According to MACE-MPA-0 (machine-learned potential), cubic ReO$_{3}$ (space group Pm$\bar{3}$m, no. 221) (external pressure of 10 GPa) (remark: without LO-TO splitting) has a highest phonon wavenumber at q = 0 (without LO–TO splitting) of 788 cm^-1.

According to DFT-LDA, Ir2CuAl (space group P4/mmm) (remark: without LO-TO splitting) has a highest phonon wavenumber at q = 0 (without LO–TO splitting) of 329 cm^-1.

Experiment gives AgCl (Fm-3m) a volume of 21.33 Å³/atom (diffraction). According to DFT (PBEsol), rock-salt AgCl (space group Fm-3m) (started as rocksalt) has an average volume per atom of 20.2 A^3/atom.

At the PBE0@PBE level, tetragonal Al$_{2}$InAs$_{3}$ (space group I$\bar{4}$m2, no. 119) shows a calculated lowest direct bandgap of 2.407 eV.

Experimentally, BiTlS2 (R-3m) has a band gap of 0.4 eV. According to hybrid DFT (HSE06), rhombohedral BiTlS$_{2}$ (space group R$\bar{3}$m, no. 166) has a calculated lowest direct bandgap of 0.666 eV.

Experiment gives GaAs (sphalerite, F-43m) at ambient pressure a band gap of 1.43 eV (at Γ). At the DFT (PBE) level, GaAs (external pressure of 3 GPa) shows a calculated lowest direct bandgap of 0.477 eV.

At the DFT (r2SCAN) level, hexagonal Ag$_{3}$LaB$_{2}$ (space group P6/mmm, no. 191) (remark: without LO-TO splitting) shows a highest phonon wavenumber at q = 0 (without LO–TO splitting) of 410 cm^-1.

Experimentally, CdS (P63mc) at ambient pressure has a thermal conductivity of 15.9 W/(m K) (287 K) and a thermal conductivity of 20 W/(m K) (along c, 300 K). Experimentally, CdS (greenockite, P63mc) at ambient pressure has a thermal conductivity of 14 W/(m K) (in the basal plane). According to PET-OMat-S (machine-learned potential), greenockite (CdS) (external pressure of 6 GPa) has a lattice thermal conductivity at 300 K, averaged over x, y and z of 6.397 W/mK, an in-plane (⊥ c) lattice thermal conductivity at 300 K of 6.024 W/mK, a lattice contribution to the c-axis thermal conductivity at 300 K of 7.144 W/mK and a κ$_{l}$,avg (300 K, no isotope scattering) of 6.590 W/mK.